[B3LYP] RuO2 in P4_2/mnm (remark: in its own antiferromagnetic order): magnetization M = 0.00 Bohr magnetons per atom
[RPBE] Li2O in Fm-3m: bulk modulus B = 73 GPa [experimental value: bulk modulus = 82 GPa (300 K, from elastic constants by inelastic neutron scattering)]
[DFT-r2SCAN] L12 Rh3Sc: volume per atom = 14.8 Å³/atom [experimental value: volume = 14.83 Å³/atom (diffraction)]
[r2SCAN+D4] sulvanite VCu3S4 in P-43m: volume per atom = 19.1 Å³/atom [experimental value: volume = 19.59 Å³/atom (diffraction)]
[DFT (LDA)] HfPbO3 in Pbam: ε_s = 82.2 [experimental value: static permittivity = 120 (powder, dielectric measurement at room temperature)]
[vdW-DF2] monoclinic Li2ZrO3 in C2/c: calculated lowest direct bandgap = 3.91 eV [experimental value: smallest direct gap = 5.5 eV (powder, UV-vis diffuse reflectance)]
[HSEsol] InNaO2 in R-3m: formation energy per atom = -1.75 eV/atom
[BEEF-vdW] monoclinic NiNaO2: local spin moment on Ni = 0.72 μB [experimental value: ordered moment = 1 μB (monoclinic Jahn-Teller distorted layered structure, powder, for Ni, neutron diffraction)]
[r2SCAN with independent particles and HSE06's gap, where absorption reaches 1 per μm] MnGeAs2 in I-42d, on the r2SCAN structure (remark: by direct transitions alone, 0.28 eV above the indirect gap): calculated optical energy gap = 1.93 eV
[HSE06+D3] delta-MoN in P6_3mc: formation energy per atom = -0.50 eV/atom [experimental value: MoN (phase not stated): formation enthalpy = -70 kJ/mol]
[DFT-PBEsol] C40 TaSi2: volume per atom = 14.3 Å³/atom [experimental value: volume = 14.47 Å³/atom (diffraction)]
[rev-vdW-DF2] cubic Y2O3: longitudinal sound speed c_l = 6.77 km/s, S-wave velocity V_S = 3.59 km/s, θ_D = 485 K [experimental value: longitudinal speed of sound = 6.876 km/s (polycrystal, 99.99% dense, ultrasonic pulse-echo), transverse speed of sound = 3.712 km/s (polycrystal, 99.7% dense, ultrasonic), Debye temperature = 460 K (approximate)]
[r2SCANh] SrMgSnSe4 in Fdd2: formation energy per atom = -1.32 eV/atom
[vdW-DF2] o-LiBH4: calculated lowest direct bandgap = 7.09 eV
[LDA, Reuss's bound, as under hydrostatic pressure] CuSe3Br in Pmna: bulk modulus B = 19 GPa
[QSGW] scheelite WCaO4, r2SCAN-optimized structure: calculated lowest direct bandgap = 7.73 eV
[r2SCAN+rVV10] tetragonal WSi2 in I4/mmm: second-order elastic constant C33 = 594 GPa, second-order elastic constant C44 = 224 GPa, second-order elastic constant C66 = 222 GPa [experimental value: C33 = 552.3 GPa, C44 = 211.6 GPa, C66 = 217.5 GPa]
[vdW-DF-cx] TiOBr in Pmmn: local spin moment on Ti = 0.00 μB
[DFT-r2SCAN] trirutile Ta2MgO6 (remark: of the electrons alone, at long wavelengths): index of refraction = 2.16, birefringence = 0.0976 [experimental value: refractive index = 2.07 (in the basal plane, direct focusing in a polarizing microscope)]
[B3LYP] Ca4GdO10B3 in Cm: volume per atom = 12.8 Å³/atom [experimental value: volume = 12.49 Å³/atom (diffraction)]
[HSE06+D3] dimorphite (As4S3) in Pnma: length of lattice vector a = 8.864 Å, length of lattice vector b = 7.678 Å, c-axis lattice parameter = 10.002 Å [experimental value: a = 9.12, b = 7.99, c = 10.1 Å (diffraction, on the paper's own axes)]
[revTPSS] zircon-type YAsO4 in I4_1/amd: length of lattice vector a = 7.105 Å, c-axis lattice parameter = 6.313 Å [experimental value: a = 7.039, c = 6.272 Å (chernovite, single crystal)]
[rev-vdW-DF2] RbOs2O6 in Fd-3m: volume per atom = 14.6 Å³/atom [experimental value: volume = 14.37 Å³/atom (300 K, diffraction)]
[DFT-r2SCAN] Ca2N in R-3m: second-order elastic constant C33 = 57.6 GPa, second-order elastic constant C44 = 3.3 GPa, second-order elastic constant C66 = 38.9 GPa